Computed values

Within DFT (r2SCAN), orthorhombic Ca2Pt2Cd [Immm] is found to have a transport spin polarization (negative if minority spins dominate) of 0.0 %.
monoclinic Na2TiO3 [C2/m] was studied in DFT (r2SCAN), where its high-frequency relative permittivity equals 3.64, its lowest optical phonon frequency at Γ equals 100 cm^-1, its highest zone-centre vibrational frequency including the LO shift equals 831 cm^-1, its lowest polar transverse optical phonon frequency ω_TO equals 114 cm^-1 and its static birefringence equals 7.08.
rhombohedral SrPH [R3m] was studied in DFT (r2SCAN), where its volumetric mass density equals 3.16 g/cm^3 and its formation energy with respect to competing phases equals -70 meV per atom.
Within r2SCAN with independent particles and HSE06's gap, at long wavelengths, monoclinic BaTeO3 (barium tellurite) [P2_1/m] is found to have an IPA birefringence Δn(0) in the static limit of 0.146 and an independent-particle refractive index in the long-wavelength limit of 1.94.
Within hybrid DFT (HSE06), Cs3GaWO6 [P-1] is found to have a computed VBM–CBM gap of 4.99 eV.
Within DFT (r2SCAN), Ti3Te [Pm-3m] is found to have a V/N of 17.7 Å³ per atom.
tetragonal AcRu2As2 [I4/mmm] was studied in DFT (r2SCAN), where its net magnetic moment μ equals 0.00 μB/atom.
monoclinic Pb2VO2(SeO3)2Cl [P2_1] was studied in DFT (r2SCAN), where its V/N equals 15.9 Å³ per atom. When Pb2VO2(SeO3)2Cl (P21) is measured, the volume is 15.75 Å³/atom (293 K, diffraction).
tetragonal Ba3TiO5 [I4/mcm] was studied in r2SCAN+rVV10, where its volumetric mass density equals 5.74 g/cm^3, its formation energy with respect to competing phases equals -15 meV per atom and its crystal binding energy relative to isolated atoms equals 6.11 eV/atom.
CaAlSiH [P3m1] was studied in r2SCAN+rVV10, where its electric field gradient V_zz at the Ca site equals 1.09 10²¹ V/m², its calcium quadrupole asymmetry parameter equals 0.00, its highest ⁴³Ca NQR frequency equals 0.23 MHz and its ⁴³Ca quadrupolar coupling constant equals 1.08 MHz.
Within r2SCAN+rVV10, rhombohedral Rb2Ge2O5 [R32] is found to have a net magnetic moment μ of 0.00 μB/atom.
TiFeAl2 [P4/mmm] was studied in DFT (r2SCAN), where its computed VBM–CBM gap equals 0.00 eV.
Within DFT (r2SCAN), tetragonal BeGeP2 [P-4m2] is found to have a formation energy per atom of -0.34 eV/atom.
monoclinic AgCdGaTe3 [Cm] was studied in HSE06+D3, where its net magnetic moment μ equals 0.00 μB/atom.
rhombohedral SrInAsO [R3m] was studied in DFT (r2SCAN), where its computed VBM–CBM gap equals 1.27 eV.
tetragonal YGaO [P4/nmm] was studied in r2SCAN+rVV10, where its net magnetic moment μ equals 0.00 μB/atom.
monoclinic KNO [P2_1/c] was studied in r2SCAN, of the electrons alone, at long wavelengths, where its index of refraction (n) equals 1.592 and its birefringence magnitude equals 0.273.
Within DFT (r2SCAN), orthorhombic NaSrP [Pnma] is found to have a dimensionless Fröhlich parameter α (electrons) of 1.37, a Fröhlich polaron binding energy for electrons of 44.6 meV, a Fröhlich coupling constant for holes of 1.62, a large-polaron binding energy E_p (holes) of 53.0 meV, an average LO phonon energy of 32 meV and a high-frequency relative permittivity used in polaron modelling of 6.71.
Within HSE06, on the structure from r2SCAN, of the electrons alone, at long wavelengths, rhombohedral ThZr(CN2)N2 [R3m] is found to have an index of refraction calculated with HSE06 of 2.310 and a birefringence Δn calculated with HSE06 of 0.300.
tetragonal La4Zn [I4/mmm] was studied in DFT (r2SCAN), where its V/N equals 32.9 Å³ per atom.
Within DFT (r2SCAN), rhombohedral Ti2AlO [R-3m] is found to have a volumetric mass density of 4.46 g/cm^3, a formation energy with respect to competing phases of 162 meV per atom, a crystal binding energy relative to isolated atoms of 5.45 eV/atom and an electronic density of states at the Fermi level N(E_F) of 0.67 per eV per atom.
Within DFT (r2SCAN), monoclinic BiBr (bismuth(I) bromide) [C2/m] is found to have a high-frequency relative permittivity of 8.47.
orthorhombic AgMoO2(AsO4) [Pnma] was studied in DFT (r2SCAN), where its formation energy per atom equals -1.46 eV/atom.
rhombohedral YScS2 [R-3m] was studied in DFT (r2SCAN), where its V/N equals 19.4 Å³ per atom.